Simulation summary

trigonal Hf2SSe3 (P3m1), uniaxial strain ∥ [11-20]: +2.4% / PBE+D3(BJ) / lattice constant a: 3.695 Å / lattice constant c: 11.95 Å / density: 7.252 g/cm³ / mean distance to the nearest neighbour: 2.617 Å / shortest distance from Se to its first shell of neighbours: 2.655 Å / longest distance from Se to its first shell of neighbours: 2.691 Å
orthorhombic MgTa2O6 (Cmmm) / DFT (PBEsol) (remark: doubtful) / hole mass (harmonic mean over directions): 0.893 m_e
tetragonal NaH2N (I-4), at 2 GPa / optB88-vdW / volume: 11 Å³/atom [experiment: NaH2N (Fddd) at ambient pressure: volume 11.79 Å³/atom (diffraction)]
Pb3CdSn2Te6 (Amm2), -2% biaxial strain in the (100) plane / DFT (PBE) (remark: doubtful) / density of states within about 0.4 eV of the Fermi level: 0.116 states/eV per atom
ScTiN2 (P-3m1) / r2SCAN meta-GGA / density of states within about 0.4 eV of the Fermi level: 0.252 states/eV per atom
rhombohedral GaAl3O6 (R3), -0.75% (11-20) biaxial strain / DFT (PBEsol) / energy relative to the unstrained cell: 1.627 meV/atom / mean in-plane stress, positive in tension: -3.622 GPa
TlSe-type KInS2 (I4/mcm), on the lattice of TlInS2 / r2SCAN meta-GGA (remark: without LO-TO splitting) / highest zone-center phonon: 340 cm-1
rhombohedral Fe3GaO6 (R3), under biaxial strain of +1% in the (0001) plane, other dimensions fixed / DFT (PBEsol) / magnetic moment: 0.5 μB/atom